We ran r2SCAN on ScCr2 in I4122 and found that its formation energy is 0.14 eV per atom.
When Cs3NiO4 in I-42m is calculated with r2SCAN, the magnetic moment is 0.38 μB per atom.
We ran r2SCAN on type-VII clathrate SrB3C3 and found that its formation energy is 0.03 eV per atom.
We ran r²SCAN+rVV10 on RbCoBr3 in I4/mcm and found that its density is 4.65 g/cm³, its energy above competing phases is 48 meV/atom and its cohesive energy is 3.20 eV/atom.
We ran r²SCAN+D4 on LuTeF7 in P-1 and found that its formation energy is -3.14 eV per atom.
When CeYW2N6 in Cm is calculated with r2SCAN, the formation energy is -1.18 eV per atom.
We ran DD-RSH-CAM with spin-orbit coupling on Rb2BaCaBr6 in Fm-3m and found that its computed band gap is 6.98 eV.
We ran r2SCAN on rhombohedral BiAlO3 in R3c and found that its shear modulus is 72 GPa and its Young's modulus is 182 GPa.
We ran r²SCAN+D4 on AsN3S20Cl4 in Pm and found that its formation energy is -0.01 eV per atom.
In the lab, Cs4PbO4 (P21/c) shows a volume of 26.64 Å³/atom (diffraction). When Cs4PbO4 in P-1 is calculated with r2SCAN, the volume is 26.8 Å³ per atom.
We ran r2SCAN on WRe2 in P63/mmc (spin-paired calculation) and found that its formation energy is 0.19 eV per atom.
We ran PBE on TiFeAs in Pnma and found that its density is 7.25 g/cm³, its energy above competing phases is -72 meV/atom, its cohesive energy is 5.08 eV/atom and its states at Fermi level is 0.78 per eV per atom.
We ran r2SCAN on perovskite InCrO3 and found that its density is 6.81 g/cm³, its energy above competing phases is 44 meV/atom and its cohesive energy is 4.98 eV/atom.
We ran PBE on Ta5WB4 in P4/m and found that its magnetic moment is 0.00 μB per atom.
We ran r²SCAN+U on FeZrF6 in P-1 and found that its density is 3.51 g/cm³ and its energy above competing phases is 20 meV/atom.
We ran r²SCAN+rVV10 on CsCeAuSe3 in Cmcm and found that its formation energy is -1.42 eV per atom.